Simulation summary

According to r2SCAN, Sr2CuSiH2 [R3m] has a density of 3.80 g/cm³, an energy above competing phases of 64 meV/atom and a states at Fermi level of 0.27 per eV per atom.
According to r²SCAN+rVV10, ZrNI [I-4m2] has a formation energy of -1.60 eV per atom.
At the r²SCAN+rVV10 level, SrSn2GeSe4 [Cmmm] shows a volume of 26.7 Å³ per atom.
At the r2SCAN level, CaPdCd [P-62m] shows a phonon-limited resistivity at 300 K of 11.1 μΩ cm.
According to r²SCAN+rVV10, Ho2SeS2 [Immm] (remark: 4f moments left out) has a magnetic moment of 0.00 μB per atom.
At the r2SCAN level, LaCuTeS [P21/c] shows a magnetic moment of 0.00 μB per atom.
At the PBEsol level, LiY2Ga3 [P3m1] shows a phonon-limited resistivity at 300 K of 42.7 μΩ cm.
At the r²SCAN+rVV10 level, NiHfS2 [P3m1] shows a formation energy of -1.34 eV per atom.
Experimentally, GeTe (R3m) has a formation enthalpy of -33.5 kJ/mol. At the optB86b-vdW level, GeTe [P6_3mc] shows a formation energy of -0.08 eV per atom.
At the r²SCAN+rVV10 level, Ag2CdGeSe4 [I-4] shows a density of 5.72 g/cm³, an energy above competing phases of 11 meV/atom and a cohesive energy of 3.16 eV/atom.
According to a learned potential, which relaxed it where DFT didn't, Li3Cu3Zn2Si4 [P-6m2] has a volume, as a learned potential alone relaxes it of 13.41 Å³ per atom, a formation energy, as a learned potential alone relaxes it of 0.002 eV per atom and an energy above rivals, as a learned potential alone relaxes it of 180 meV per atom.
At the r²SCAN, from the optical spectrum level, Ca2PdSiI [R3m] (wavelength: 633, thickness: 10) shows a plasma energy of the free electrons of 3.34 eV.
At the r²SCAN+rVV10 level, Cd(NO3)Br [Pna21] shows a lowest optical vibration at Γ of 27 cm⁻¹ and a highest vibration at Γ, with the longitudinal shift of 1486 cm⁻¹.
At the r²SCAN+rVV10 level, Rb3TlCl4 [R-3m] shows a density of 4.34 g/cm³ and a cohesive energy of 3.27 eV/atom.
When CaNi2As2 (I4/mmm) is measured, the plasma energy is 4.34 eV (single crystal, in the basal plane, 300 K, ab-plane reflectance). According to r²SCAN, from the optical spectrum, CaNi2As2 [I4/mmm] has a plasma energy of the free electrons of 4.84 eV.
According to r2SCAN, CaPt4Si4 [I422] has a volume of 17.8 Å³ per atom.
At the r2SCAN level, MgInS2Br [R-3m] shows a hole mass in the heaviest direction of 3.13 mₑ, a holes' distance to the next band at their edge of 0.25 eV, an electrons' least distance to the next band, among the states near their edge of 0.19 eV, a holes' least distance to the next band, among the states near their edge of 0.00 eV and a mean hole mass within the layers in r2SCAN of 3.13 mₑ.
At the HSE06 with spin-orbit coupling level, Tl3SbS4 [I-43m] shows an excess of the least direct gap over the band gap by HSE06 with spin-orbit coupling of 0.03 eV and a narrowing of HSE06's band gap by spin-orbit coupling of 0.36 eV.
At the HSE06 level, ThAgAsO [P4/nmm] shows a formation energy of -1.99 eV per atom.
At the HSE06 level, La4C3 [I-43d] shows a calculated least direct gap of 0.87 eV and a density of 6.38 g/cm³.
At the r²SCAN+rVV10 level, Na2PdS2 [Immm] (remark: without LO-TO splitting) shows a highest zone-center phonon of 333 cm⁻¹.
Measurements on Fe3Ge (Pm-3m) find an ordered moment of 2.2 μB (for Fe, by magnetisation measurements) and a saturation moment per atom of 1.65 μB (cubic). According to r2SCAN, L12 Fe3Ge has a largest atomic moment of 2.73 μB, a magnetisation of 1.85 T, a size of the spin polarisation at Fermi level of 19 % and a lead of parallel spins over the best other order of 157 meV per magnetic atom.
According to G0W0 with spin-orbit coupling, Tl3InCl4 [P4mm] has a calculated band gap of 2.60 eV.
At the r2SCAN level, Cs6WO6 [R-3] shows a density of 5.87 g/cm³, an energy above competing phases of 44 meV/atom and a cohesive energy of 4.05 eV/atom.
At the r²SCAN+rVV10 level, LiPd4SiI3 [P4/mmm] shows a density of 6.69 g/cm³, an energy above competing phases of 97 meV/atom, a cohesive energy of 3.74 eV/atom and a states at Fermi level of 0.25 per eV per atom.
At the a learned potential, quasi-harmonic to first order, on a structure that the potential relaxed and DFT didn't level, Cu2As [Fm-3m] shows a mean linear thermal expansion at 300 K by a learned potential of 15.6 10⁻⁶/K, a mean linear thermal expansion from 300 to 1000 K by a learned potential of 16.2 10⁻⁶/K, a mean Grüneisen parameter at 300 K by a learned potential of 1.96, a thermal pressure coefficient at 300 K by a learned potential of 5.09 MPa/K, a thermal expansion along a at 300 K by a learned potential of 15.6 10⁻⁶/K and a thermal expansion along b at 300 K by a learned potential of 15.6 10⁻⁶/K.
According to r²SCAN+rVV10, HfRuSi [P-62m] has a density of 11.06 g/cm³, an energy above competing phases of 12 meV/atom, a cohesive energy of 7.06 eV/atom and a states at Fermi level of 0.38 per eV per atom.
At the r²SCAN+rVV10 level, K2I3Br [C2/m] shows a volume of 39.7 Å³ per atom.
According to r2SCAN, BaIrSi3 [I4mm] has a magnetic moment of 0.00 μB per atom.
At the r²SCAN+U level, Zn2FeTaO6 [R3] shows a largest atomic moment of 3.99 μB, a magnetisation of 0.00 T and a lead of parallel spins over the best other order of -9 meV per magnetic atom.
At the r²SCAN+rVV10 level, PbNb2CCl2 [P-3m1] shows a formation energy of -0.95 eV per atom.
According to r²SCAN+rVV10, NaSnSe2 [R-3m] has a least plasma energy over polarisations of 2.32 eV, a share of sunlight that a flat surface absorbs of 68 %, a plasmonic quality −ε1/ε2 at 633 nm of 0.00, a reflectance at 633 nm of 27 %, a transmittance of daylight through a film 10 nm thick of 57 % and a contrast of the reflectance between polarisations at 633 nm of 1 points.